Q: What does PET-OMat-S (machine-learned potential) give for the Br_S defect in FeIn2S4 (#141) (1/16 substitution)?
A: The ΔE_sub is -0.2 eV.

Task: estimate the PBE result for the Sn_In defect in Al3In (#166) (doped with 11.1% tin and biaxially strained by -1.5% in the (111) plane).
Answer: electronic density of states near the Fermi level (within about 0.4 eV) 0.440 states/eV per atom

Experiment gives Al0.40Ga0.60As (alloy, F-43m) a band gap of 1.92 eV (film, 296 K, band-edge photoluminescence peak energy, composition by AES).
Task: estimate the PBE+D3(BJ) result for Ga3Al2As5 (#8).
Answer: computed widest gap in the density of states around EF 0.502 eV and computed HOMO-LUMO energy gap ΔEHL 0.502 eV

Experiment gives ZnSe (F-43m) a band gap of 2.7 eV (p-type).
Q: What does r²SCANh give for cubic ZnSe?
A: The computed band gap Eg is 2.6 eV.

Q: What does PBEsol give for the Co_Ni defect in NiIrGe (#129) (25% Co doping) (remark: doubtful: the average over energy may be far from the value at the Fermi level itself, and can even change the other way)?
A: The electronic density of states near the Fermi level (within about 0.4 eV) is 0.827 states/eV per atom.

Task: estimate the HSE06 result for MgCdTe2 (#156).
Answer: computed band gap Eg 2.1 eV

Q: What does optB88-vdW give for CoPtSi4 (#166)?
A: The electronic density of states near the Fermi level (within about 0.4 eV) is 0.218 states/eV per atom.

Q: What does PBEsol give for Cr2SbTe (#187)?
A: The magnetic moment per atom is 1.5 μB per atom.

Q: What does PBEsol give for NaLiMg2F6 (#38)?
A: The electron effective mass m* is 0.57 m0.

Task: estimate the LDA result for Ni2GeSi(001) (#11) (film thickness 11.3 Å).
Answer: electronic density of states near the Fermi level (within about 0.2 eV) 0.439 states/eV per atom

Q: What does RPBE give for InAlPAs(11-20) (#160) (film thickness 8.1 Å)?
A: The IP is 5.2 eV.

Q: What does PBE give for Ge2Si3C3Sn2(11-20) (#160) (film thickness 3.6 Å)?
A: The IP is 4.8 eV.

Task: estimate the PBE result for Co3Ag(100) (#59) (film thickness 4.1 Å).
Answer: magnetic moment per atom 1.3 μB per atom

In the lab, GeS (orthorhombic (GeS-type, Pnma)) shows an ionisation energy of 5.7 eV (photoemission).
Task: estimate the LDA result for a freestanding sheet of alpha-GeS (4-layer slab).
Answer: IP 4.8 eV

Measurements on Nb2O5 (C2/c) find a volume of 11.91 Å³/atom (diffraction).
Task: estimate the MACE-MPA-0+D3(BJ) (machine-learned potential) result for Nb2O5 (Pmmn).
Answer: cell volume per atom 14 A^3/atom

Q: What does PBE give for a (001)-oriented film of MnTe2 (approx. thickness 8 Å, Ti instead of the outermost Mn)?
A: The ⟨dNN⟩ is 2.686 angstrom, the z_max − z_min of the atomic positions is 5.831 angstrom and the nearest-neighbour separation between a substitutional atom and the host film is 2.648 angstrom.